MgZn2S3 [P3m1], biaxially strained by +3% in the (0001) plane, cell otherwise fixed | LDA | energy relative to the unstrained cell 17.74 meV/atom | mean in-plane stress, positive in tension 4.764 GPa
GaB3N3P [P3m1] | r²SCAN+rVV10 (remark: doubtful: it includes the strain energy of another functional's geometry) | formation energy 0.04 eV per atom
zinc-blende HgSe [F-43m], -1.2% isotropic strain within the (111) plane | PBEsol | volume 28.7 Å³ per atom; vs measured: unstrained HgSe (F-43m): volume = 28.15 Å³/atom (diffraction)
marcasite-type RuSb2 [Pnnm] | r2SCAN | density 8.875 g/cm³ | mean distance to the nearest neighbour 2.643 Å | lattice constant a 5.977 Å | lattice constant b 6.713 Å | lattice constant c 3.214 Å | mean distance from the Sb site to its 4 nearest neighbours 2.715 Å; vs measured: density = 9.063 g/cm³ (loellingite, 298 K), a = 5.951, b = 6.674, c = 3.179 Å (X-ray diffraction, on the paper's own axes)